Calculated properties

We ran HSE06 hybrid DFT on La7LuO48Sb8Ti8 (P312) and found that its theoretical band-gap energy is 4.72 eV. When Ga5La3O12 (Ia-3d) is calculated with HSE06 hybrid DFT, the theoretical band-gap energy is 4.77 eV. When Ag7Ga8LiO16 (C2/m) is calculated with r2SCANh, the theoretical band-gap energy is 2.12 eV. When PdSnZr (Pnma) is calculated with r2SCAN meta-GGA, the theoretical band-gap energy is 0.00 eV. In the lab, AgSbSe2 (Fm-3m) shows a band gap of 0.58 eV (298 K). When AgSbSe2 (Pnma) is calculated with HSE06 hybrid DFT, the theoretical band-gap energy is 1.54 eV. When CaAsP2 (P-1) is calculated with HSE06 hybrid DFT, the theoretical band-gap energy is 0.44 eV. When ordered MgSe0.5S0.5 (I-42d) is calculated with r2SCAN+rVV10, the theoretical band-gap energy is 3.61 eV. When ordered ZnGe0.875Si0.125TeO6 (P312) is calculated with r2SCANh, the theoretical band-gap energy is 3.89 eV. We ran PBE0 on Ag7Au8F32Li (C2) (no spin) and found that its theoretical band-gap energy is 4.19 eV. Experimentally, PdSe2 (Pbca) has a band gap of 0.4 eV (powder, resistivity). When orthorhombic PdSe2 (Pbca) is calculated with HSE06 hybrid DFT, the theoretical band-gap energy is 0.56 eV. When Mg3CdSe4 (I-42m) is calculated with r2SCAN+rVV10, the theoretical band-gap energy is 2.64 eV. We ran HSE06 hybrid DFT on Sc3AlO6 (Ia-3) and found that its theoretical band-gap energy is 4.81 eV. When CuZn (Pm-3m) is measured, the band gap is 0 eV (metallic, no gap). When beta-brass (CuZn) (Pm-3m) is calculated with r2SCAN+rVV10, the theoretical band-gap energy is 0.00 eV. When La2O4SeSi (Pbcm) is calculated with HSE06 hybrid DFT, the theoretical band-gap energy is 3.75 eV. When ordered Sc0.125Ga0.875N (Cm) is calculated with HSE06 hybrid DFT, the theoretical band-gap energy is 3.38 eV. When TlMo3Te3 (P63/m) is calculated with GGA-PBEsol, the theoretical band-gap energy is 0.00 eV. We ran r2SCAN meta-GGA on Al3GdNi2 (P6/mmm) and found that its theoretical band-gap energy is 0.00 eV. Measurements on As2CdSi (I-42d) find a band gap of 1.55 eV (chalcopyrite, 298 K, direct). When chalcopyrite As2CdSi is calculated with HSE06 hybrid DFT, the theoretical band-gap energy is 1.44 eV. We ran r2SCAN meta-GGA on Gd2Os (Pnma) and found that its theoretical band-gap energy is 0.00 eV. When KAg3Ga20S32 (I-42m) is calculated with HSE06 hybrid DFT, the theoretical band-gap energy is 2.39 eV. When ZnTi6N4 (Cmcm) is calculated with r2SCAN meta-GGA, the theoretical band-gap energy is 0.00 eV. We ran r2SCAN+rVV10 on cubic perovskite F3MgTl and found that its theoretical band-gap energy is 4.57 eV. When Ca5Si2N6 (C2/m) is calculated with GW (G0W0 from r2SCAN), the theoretical band-gap energy is 4.27 eV. We ran r2SCAN meta-GGA on PrCoGe (P4/nmm) (remark: 4f levels left out) and found that its theoretical band-gap energy is 0.00 eV. When MoNi16O32Ti7 (P-43m) is calculated with HSE06 hybrid DFT, the theoretical band-gap energy is 2.59 eV. In the lab, S2Ti (C6 (CdI2 type), P-3m1) shows an optical gap of 0.7 eV (298 K, near-stoichiometric, slightly Ti-rich). When S2Ti (I4_1md) (no spin) is calculated with r2SCANh, the theoretical band-gap energy is 0.46 eV. When CdInSbTe (R3m) is calculated with G0W0 with spin-orbit coupling, the theoretical band-gap energy is 0.57 eV. We ran HSE06 hybrid DFT on Ag2HgSe3SnTe (Cm) and found that its theoretical band-gap energy is 0.28 eV. When Pr3S2Si (Immm) (no spin) is calculated with r2SCAN+rVV10 (remark: 4f levels left out), the theoretical band-gap energy is 0.00 eV. We ran QSGW on ordered CdTe0.25Se0.75 (Pmm2) and found that its theoretical band-gap energy is 1.89 eV. Measurements on CdCu2Se4Sn (stannite, I-42m) find a band gap of 0.94 eV (direct). When wurtz-stannite CdCu2Se4Sn is calculated with HSE06 hybrid DFT, the theoretical band-gap energy is 0.66 eV. We ran HSE06 hybrid DFT on perovskite CrO3Y and found that its theoretical band-gap energy is 4.44 eV.